Computed values

## Al4As3Bi (P-43m), using the Ga4As3Bi cell parameters
r²SCAN results
remark: without LO-TO splitting
top zone-centre optical mode: 388 1/cm

## Mg2AgGaTe4 (I-42m)
GGA-PBEsol results
remark: without LO-TO splitting
top zone-centre optical mode: 261 1/cm

## ordered Mg0.5Zn0.5Se (P3m1), 4.5 GPa
GGA-PBEsol results
remark: without LO-TO splitting
top zone-centre optical mode: 323 1/cm

## ordered Cd0.6Mg0.4Se (R3m), strained +2.4% in shear between [1-100] and [11-20]
GGA-PBEsol results
remark: without LO-TO splitting
top zone-centre optical mode: 303 1/cm

## ZrIrAgAl (F-43m)
HSE12s results
remark: without LO-TO splitting
top zone-centre optical mode: 243 1/cm

## Al5P4Sb (R3m), on the lattice of Al5As4Sb
PET-MAD-S 1.6 (machine-learned potential) results
remark: without LO-TO splitting
top zone-centre optical mode: 430 1/cm

## Sr2SeI2 (P-3m1)
rVV10 results
remark: without LO-TO splitting
top zone-centre optical mode: 162 1/cm

## NaGaP2Se3S3 (P1)
HSE06+D3 results
remark: without LO-TO splitting
top zone-centre optical mode: 570 1/cm

## Cu3O (P6322), on the lattice of Cu3N
GGA-PBEsol results
remark: without LO-TO splitting
top zone-centre optical mode: 425 1/cm

## ordered CsBa0.25Sr0.75Bi (I-42m), (001) in-plane biaxial strain of +1.6%
GGA-PBEsol results
remark: without LO-TO splitting
top zone-centre optical mode: 129 1/cm

## LiZnGe (F-43m)
SevenNet-l3i5 (machine-learned potential) results
remark: without LO-TO splitting
top zone-centre optical mode: 421 1/cm

## B-type scandium(III) oxide (C2/m), [001] axis strained uniaxially by +0.75%
GGA-PBEsol results
remark: without LO-TO splitting
top zone-centre optical mode: 668 1/cm
measured: unstrained Sc2O3 (Ia-3): highest zone-centre phonon = 669 cm⁻¹ (powder, Raman)

## ZrNiCuAl (F-43m), (001) in-plane biaxial strain of +0.75%
GGA-PBEsol results
remark: without LO-TO splitting
top zone-centre optical mode: 284 1/cm

## ScTiRuFe (F-43m)
r²SCAN results
remark: doubtful; without LO-TO splitting
top zone-centre optical mode: 282 1/cm

## MgTaCu2 (P4/mmm)
r²SCAN results
remark: without LO-TO splitting
top zone-centre optical mode: 263 1/cm

## Hf2SiN (P6_3/mmc)
GGA-PBEsol results
remark: without LO-TO splitting
top zone-centre optical mode: 541 1/cm